Compound	Space group	Case	Theory	Remark	net magnetic moment μ [Bohr magnetons per atom]	measured
EuN₂Sn	P3m1	-	r2SCAN+rVV10	-	1.66	-
Au₂Ti	I4/mmm	same cell size and shape as ScAu₂	PBEsol	-	0.12	-
CoLuMnO₄	R3m	(0001) in-plane biaxial strain of -4.5%	WC	-	0.95	-
Cr₂Te₃ (dichromium tritelluride)	R3̄	-	WC	-	1.21	Cr2Te3 (P-31c): net moment = 0.8 μB/atom (from magnetisation measurements)
Co₃Gd₂Zn₉	Cmcm	-	PBE+U	-	0.91	-
Al₅Cu₂Rh₅Ti₂	P4mm	-	PBEsol	-	0.01	-
AsBrV	-	2D sheet	PBE	-	0.16	-
Gd2Ni3GeSi	P21/c	-	PBE+U	-	2.09	-
MoO₈Ti₂Zr	C222	-	PBE	-	0.16	-
Ga₃GdO₆	Cm	same cell size and shape as InGa₃O₆	PBEsol	-	0.70	-
body-centered cubic cobalt metal	-	-	PBE	-	1.75	saturation moment per atom = 1.41 μB (bcc)
CoLu₂O₆Ti	Fm3̄m	-	r2SCAN	-	0.10	-
MnO (manganous oxide)	C2/m	-	LDA	-	1.54	-
CoMnNiPt	Pmmm	(001) plane strained biaxially by +3%, remaining dimensions unchanged	LDA	-	1.13	-
BeCu₄O₆	R3̄m	-	optB88-vdW	doubtful	0.00	-
AlLa₂O₆Ru	I4/m	-2.4% [001] uniaxial strain	PBE	-	0.10	-
AlO₃Ti	R3c	-	LDA	-	0.20	-
Co₂NiPt	Cmmm	same cell size and shape as Co₂PtPd	PBE	-	1.19	-
O₆Sr₂VZr	P4/mmm	(001) in-plane biaxial strain of +3%	WC	-	0.10	-
BiLaMn₂Sb	P3m1	-	r2SCAN	-	0.05	-
Be₁₅Hf₆Ni₈	Fm3̄m	-	PBE	-	0.00	-
BaBi₂Mn₂	I4/mmm	(100) in-plane biaxial strain of +3.6%	PBEsol	-	0.00	-
N₂PbTi	P6̄m2	-	HSE06	-	0.37	-
CoNi₄Pd₅	P6̄m2	same cell size and shape as CoNi₄Cu₅	PBE	-	0.60	-